DFT results

MnOHBr (C2/m, #12) | r²SCAN+U+rVV10 | volume 15.5 Å³ per atom
AuCoNb (I4mm, #107) | DFT (r2SCAN) | volume 15.3 Å³ per atom
UPb₃Na₂Te₆ (C2/m, #12) | r²SCAN+rVV10 | volume 33.1 Å³ per atom
bassanite (Ca₂(SO₄)₂·H₂O) (C2, #5) | DFT (r2SCAN) | volume 11.7 Å³ per atom; vs measured: volume 11.73 Å³/atom (diffraction)
In₈Pt₃La₃ (C2/m, #12) | DFT (r2SCAN) | volume 23.8 Å³ per atom
NpAc₂Cs₂Se₆ (C2/m, #12) | r²SCAN+rVV10 | volume 39.3 Å³ per atom
AuZrHfC (R3m, #160) | DFT (r2SCAN) | volume 16.7 Å³ per atom
MgTi5Ga3 (P63/mcm) | DFT (r2SCAN) | volume 16.2 Å³ per atom